{"compound": "Co3Fe5NiPt", "space_group": "P4mm", "method": "r²SCAN", "average volume per atom [A^3/atom]": 12.0}
{"compound": "AgGa2Rh2", "space_group": "P4/mbm", "method": "PET-MAD-S 1.6 (machine-learned potential)", "average volume per atom [A^3/atom]": 14.7}
{"compound": "S2SnSr", "space_group": "Cm", "method": "PBEsol", "average volume per atom [A^3/atom]": 25.6}
{"compound": "ordered WRu3Si1.5Ge0.5", "space_group": "I4mm", "method": "PET-OMat-S (machine-learned potential)", "average volume per atom [A^3/atom]": 13.6}
{"compound": "HfNbCSn", "space_group": "P-3m1", "method": "r²SCAN", "average volume per atom [A^3/atom]": 16.6}
{"compound": "AuPt", "space_group": "P4/mmm", "method": "WC", "average volume per atom [A^3/atom]": 16.2}
{"compound": "ZnO", "space_group": "I4cm", "lab value": "ZnO (P63mc): volume = 11.90 Å³/atom (298 K, diffraction)", "method": "rigid-ion Morse (force field)", "average volume per atom [A^3/atom]": 13.1}
{"compound": "GdRuSi", "space_group": "P4/nmm", "lab value": "volume = 19.11 Å³/atom (diffraction)", "method": "MACE-MPA-0 (machine-learned potential)", "average volume per atom [A^3/atom]": 19.8}
{"compound": "Ba3SrCa2Pd3Ag3", "space_group": "C2", "method": "r2SCAN+D3(BJ)", "average volume per atom [A^3/atom]": 29.0}
{"compound": "Co6MnV", "space_group": "Amm2", "method": "MACE-MPA-0 (machine-learned potential)", "average volume per atom [A^3/atom]": 11.1}
{"compound": "Li2Na2P2Sr", "space_group": "R-3m", "method": "r2SCAN+D3(BJ)-ATM", "average volume per atom [A^3/atom]": 20.4}
{"compound": "Ga2Pd3SnSr3", "space_group": "Amm2", "method": "r²SCAN", "remark": "doubtful: the cells may differ in a second way, such as a distortion that only some of them made, so their differences needn't come from the stated change", "average volume per atom [A^3/atom]": 23.5}
{"compound": "OsPd4Ru2", "space_group": "C2/m", "method": "PET-MAD-S 1.6 (machine-learned potential)", "average volume per atom [A^3/atom]": 14.3}
{"compound": "VIr3", "space_group": "P63/mmc", "lab value": "VIr3 (Pm-3m): volume = 13.83 Å³/atom (diffraction)", "method": "r²SCAN", "average volume per atom [A^3/atom]": 13.8}
{"compound": "Br3In", "space_group": "C2/m", "lab value": "volume = 30.33 Å³/atom (diffraction)", "method": "r2SCAN+D3(BJ)", "average volume per atom [A^3/atom]": 31.3}
{"compound": "CoNi2Ta", "space_group": "I-4m2", "method": "SevenNet-l3i5 (machine-learned potential)", "average volume per atom [A^3/atom]": 12.4}